With r2SCAN+rVV10, we obtain for RhZn3Sb3 (space group Pm) a density ρ of 7.51 g/cm^3, a ΔE vs. competing phases of 87 meV atom⁻¹, a cohesive energy of the solid of 2.93 eV atom⁻¹ and a N(EF) of 0.25 per eV per atom.
With r2SCAN, we obtain for D019 Fe3Ga a volume per atom of 12.2 Å^3/atom. Experiment gives Fe3Ga (Pm-3m) a volume of 12.45 Å³/atom (diffraction).